Computed values

Q: What does r²SCAN+U give for rubidium iron palladium fluoride (RbFePdF6) [Pnma, orthorhombic]?
A: The ρ_calc is 4.29 g/cm³ and the energy relative to competing phases is 11 meV atom⁻¹.

Task: estimate the r²SCAN result for gadolinium iron silicide (GdFeSi) [P4/nmm, tetragonal].
Answer: ρ_calc 7.23 g/cm³, energy relative to competing phases 44 meV atom⁻¹, cohesion energy 4.97 eV/atom and total density of states (TDOS) at EF 0.49 per eV per atom

Q: What does r²SCAN+rVV10 give for calcium zinc arsenide (CaZnAs2) [Imm2, orthorhombic]?
A: The volume is 20.7 Å^3/atom.

Task: estimate the r²SCAN result for mercury manganese sulfide (HgMnS2) [R3m, rhombohedral].
Answer: volume 23.7 Å^3/atom

In experiments on ThTe (phase not stated), the bulk modulus is 102 GPa.
Q: What does r²SCAN give for thorium telluride (ThTe) [P-6m2, hexagonal]?
A: The compression modulus is 79 GPa.

In the lab, TbTiGe (P4/nmm) shows a volume of 20.76 Å³/atom (diffraction).
Q: What does GGA-PBE give for CeFeSi-type TbTiGe?
A: The volume is 21.3 Å^3/atom.

As measured, LiFeSi2O6 (C2/c) has a volume of 10.42 Å³/atom (298 K, diffraction).
Task: estimate the r²SCAN+U result for LiFeSi2O6 pyroxene [C2/c, monoclinic].
Answer: volume 10.5 Å^3/atom

Task: estimate the r²SCAN result for barium manganese iron germanide (Ba2Mn3FeGe4) [P42/nnm, tetragonal].
Answer: largest atomic magnetic moment 3.93 μ_B, spontaneous magnetization 0.00 T, magnitude of the spin polarization at the Fermi level 0.0 % and energy advantage of parallel spin alignment over the best alternative arrangement -102 meV per magnetic atom

Task: estimate the r²SCAN result for lithium barium indium oxide (LiBa2InO4) [I-4, tetragonal].
Answer: ρ_calc 5.69 g/cm³, energy relative to competing phases 113 meV atom⁻¹ and cohesion energy 4.69 eV/atom

Experiment gives GaO(OH) (Pnma) a band gap of 4.9 eV (nanostructure, UV-vis absorption).
Task: estimate the r²SCAN result for beta-GaO(OH) [Pmn21, orthorhombic].
Answer: calculated band gap 4.02 eV

Q: What does r²SCAN give for potassium rhodium telluride (KRhTe2) [R3m, rhombohedral]?
A: The volume is 28.3 Å^3/atom.

Q: What does r²SCAN give for scandium chloride (Sc2Cl3) [P6322, hexagonal] (remark: the magnetic order is undecided)?
A: The net magnetic moment μ is 0.00 μ_B/atom.

Task: estimate the r²SCAN+rVV10 result for Rb4CoO2I2 [Immm, orthorhombic].
Answer: formation enthalpy -1.40 eV/atom

Task: estimate the r²SCAN0 result for barium strontium chloride (Ba2SrCl6) [Immm, orthorhombic].
Answer: volume 31.3 Å^3/atom

Task: estimate the r²SCAN+U result for calcium iron oxide (Ca2Fe3O7) [P-1, triclinic].
Answer: net magnetic moment μ 0.00 μ_B/atom

Q: What does r²SCANh give for barium cadmium oxide (BaCdO2) [R-3m, rhombohedral]?
A: The calculated band gap is 2.94 eV.

Task: estimate the HSE result for SrSnS3 [Pnma].
Answer: calculated direct gap Eg^dir 1.89 eV

Q: What does GGA-PBE give for Li2VCoAs2 [P-4m2]?
A: The volume is 15.3 Å^3/atom.

Task: estimate the r²SCAN+rVV10 result for Ca2BN [C2/m, monoclinic].
Answer: formation enthalpy -0.85 eV/atom

Task: estimate the vdW-DF3-opt2 result for LaHBr [R-3m, rhombohedral].
Answer: formation enthalpy -1.30 eV/atom

Q: What does r²SCAN give for Cu3TaSe2S2 [Cmm2]?
A: The volume is 21.7 Å^3/atom.

Q: What does r²SCAN+rVV10 give for the Cs-Rb-Bi compound CsRb2Bi [P63mc, hexagonal]?
A: The net magnetic moment μ is 0.00 μ_B/atom.

Q: What does HSE give for Ba6Cr5SiO16 [R3, rhombohedral]?
A: The volume is 14.4 Å^3/atom.

Task: estimate the rev-vdW-DF2 result for GaTe2Se4Cl3 [Cm].
Answer: formation enthalpy -0.38 eV/atom